DFT results

* F1 O1 Tb1 (Cmme, No. 67), same cell size and shape as ErOF: DFT-r2SCAN calculated band gap 0.89 eV
* S6 Se4 Sn4 V1 (P3m1, No. 156): DFT-HSE06 density of states within about 0.4 eV of the Fermi energy 0.142 states/eV per atom, near-E_F spin polarization 49.46 %, maximum spin magnetic moment on a single atom 1.846 Bohr magnetons
* AgTe2O5 (C2/c), +1.6% biaxial strain in the (001) plane: r²SCAN+D3(BJ) (remark: doubtful) shortest O–neighbor distance in the first coordination shell 1.867 Å
* RhNi2Sn (P4/mmm): RPA@r²SCAN (remark: doubtful: it includes the strain energy of another functional's geometry) formation energy per atom -0.27 eV per atom
* Ge3Si3C4 (Imm2), +1.5% shear strain between [010] and [100]: OFR2 power reflection coefficient at 589 nm 22.55 %, n at 589 nm 2.754, optical extinction coefficient at a wavelength of 589 nm 0.361, n at 193 nm 2.478, optical extinction coefficient at a wavelength of 193 nm 2.822
* C4H6O2 (Fdd2, No. 43), 8 GPa: rVV10 volume per atom 7.1 Å³/atom
* CoAg3 (Pm-3m): AM05 bulk modulus 129 GPa
* InAl5P3Sb3 (P3m1), +1.6% biaxial strain in the (0001) plane, other dimensions held: DFT-HSE06 calculated band gap 0.24 eV
* rhenium triboride (R-3m, No. 166): rSCAN volume per atom 9.1 Å³/atom
* Mo2 Nb1 Ni1 (R-3m, No. 166): optB88-vdW (remark: doubtful: it includes the strain energy of another functional's geometry) formation energy per atom 0.26 eV per atom
* C16H11BrO (P21/c): r²SCAN+rVV10 calculated minimum direct energy gap 2.056 eV
* tantalum disulfide (R-3m, No. 166): TM density of states within about 0.2 eV of the Fermi energy 0.519 states/eV per atom
* ordered TiSi0.5Ge0.5O4 (Pmma, No. 51), same cell size and shape as Sn2SiGeO8: N12 effective mass of electrons 0.73 m_0
* Ba1 Ge2 O6 Pb1 (Fm-3m, No. 225): WC frequency of the lowest Γ-point optical mode (negative values denote imaginary frequencies) 39.21 1/cm
* Au1 Fe2 Mo1 N1 (P4/mmm, No. 123): DFT-PBEsol formation energy per atom -0.12 eV per atom
* Na2 Pt1 S2 (Immm, No. 71), uniaxial strain ε = +1.6% along [010]: DD-r²SCANH calculated minimum direct energy gap 2.888 eV
* Ba2GeSe2S2 (P21/m): DFT-HSE06 volume per atom 29.9 Å³/atom
* Ag1 Ba1 Mg2 Si1 (I4mm, No. 107): DFT-r2SCAN formation energy per atom -0.32 eV per atom
* Co2 Mo1 Ti1 (I-4m2, No. 119), 10 GPa: DFT (LDA) (remark: doubtful: it includes the strain energy of another functional's geometry) enthalpy relative to the I4/mmm phase 67.69 meV/atom
* F5 O2 Pd1 (P1, No. 1), uniaxial strain ∥ [001]: +2.4%, transverse dimensions constant: r²SCAN+D3(BJ) calculated band gap 0.00 eV
* Al3 O14 Si2 Sr3 V1 (P321, No. 150): DFT-r2SCAN bulk modulus 113 GPa
* NaCl-type neptunium arsenide: DFT-PBEsol density of states within about 0.2 eV of the Fermi energy 3.518 states/eV per atom, ⟨v_F⟩ 0.842 10⁵ m/s, near-E_F spin polarization 91.07 %, maximum spin magnetic moment on a single atom 3.581 Bohr magnetons; vs lab value: ordered moment = 2.5 μB (for Np)
* CsSnH (P21/m): PET-OMat-S (machine-learned potential) volume per atom 35.3 Å³/atom
* Fe2 Pd7 Pt3 (C2/m, No. 12): SevenNet-l3i5 (machine-learned potential) volume per atom 14.9 Å³/atom
* Co4 Ga5 Mn1 (P4/mmm, No. 123): PET-OMat-S (machine-learned potential) frequency of the lowest Γ-point optical mode (negative values denote imaginary frequencies) 65.78 1/cm
* O3 Ru1 Sb1 (Pm-3m, No. 221): MACE-MPA-0 (machine-learned potential) (remark: without LO-TO splitting) top zone-centre optical mode 582 1/cm
* CoNi5 (P-62m): DFT-r2SCAN frequency of the lowest Γ-point optical mode (negative values denote imaginary frequencies) 136.5 1/cm
* Cu1 Rh8 (I4/mmm, No. 139), same cell size and shape as Co8Cu: DFT-HSE06 (remark: doubtful: it relaxed to a cell whose proportions differ from the given one's by over 8%) calculated band gap 0.00 eV
* Co1 O2 Se2 Sr2 Zn1 (P3m1, No. 156): LDA+U maximum spin magnetic moment on a single atom 2.496 Bohr magnetons
* Hf1 V3 (P4/nmm, No. 129): DFT-PBEsol density of states within about 0.2 eV of the Fermi energy 1.512 states/eV per atom
* Cd2Mg4S3Se3 (P3m1): HSE12s calculated minimum direct energy gap 2.571 eV
* ordered Zr0.5Ti0.5O2 (Pmmm, No. 47): DFT-r2SCAN d_max from O to its first coordination shell 2.112 Å